Benchmark for Ba(IO3)2·H2O (C2/c)

### Density
| source | value | notes |
|---|---|---|
| measured | 4.657 g/cm³ | - |
| measured | 4.66 g/cm³ | monoclinic |
| r2SCAN+rVV10 | 4.82 g/cm³ | calculated |
| DFT-r2SCAN | 4.66 g/cm³ | calculated |

### Formation energy
| source | value | notes |
|---|---|---|
| measured | -1337 kJ/mol for Ba(IO3)2(H2O), or -1.155 eV/atom | formation enthalpy, monoclinic, 298 K |
| measured | -1322 kJ/mol for BaH2I2O7, or -1.142 eV/atom | formation enthalpy, compiled standard thermodynamic table |
| measured | -1296 kJ/mol for Ba(IO3)2(H2O), or -1.119 eV/atom | formation enthalpy, monoclinic |
| DFT-PBEsol | -1.12 eV/atom | calculated |
| vdW-DF-cx | -1.121 eV/atom | calculated |
| rVV10 | -1.169 eV/atom | calculated |
| r2SCAN+D4 | -1.152 eV/atom | calculated |
| vdW-DF3-opt2 | -1.177 eV/atom | calculated |
| r2SCAN, corrected for spin-orbit coupling | -1.105 eV/atom | calculated |
| revPBE+D3 | -1.041 eV/atom | calculated |
| vdW-DF2 | -1.146 eV/atom | calculated |
| DFT-PBE | -1.036 eV/atom | calculated |
| DFT-r2SCAN | -1.115 eV/atom | calculated |
| rev-vdW-DF2 | -1.144 eV/atom | calculated |
| PBE0 | -1.015 eV/atom | calculated |
| DFT (LDA) | -1.328 eV/atom | calculated |
| HSE06+D3 | -1.079 eV/atom | calculated |

### Volume
| source | value | notes |
|---|---|---|
| measured | 14.91 Å³/atom | diffraction |
| DFT-PBE | 15.91 Å³/atom | calculated |
| vdW-DF2 | 16.15 Å³/atom | calculated |
| DFT-r2SCAN | 14.99 Å³/atom | calculated |
| DFT-PBEsol | 14.56 Å³/atom | calculated |
| BLYP | 16.98 Å³/atom | calculated |
| DFT-HSE06 | 15.4 Å³/atom | calculated |
| PBE0 | 15.35 Å³/atom | calculated |
| revPBE | 17.6 Å³/atom | calculated |
| optB88-vdW | 14.86 Å³/atom | calculated |
| AM05 | 15.2 Å³/atom | calculated |
| B3LYP | 16.15 Å³/atom | calculated |
| DFT (LDA) | 13.57 Å³/atom | calculated |
| vdW-DF-cx | 14.55 Å³/atom | calculated |
| HSE06+D3 | 14.5 Å³/atom | calculated |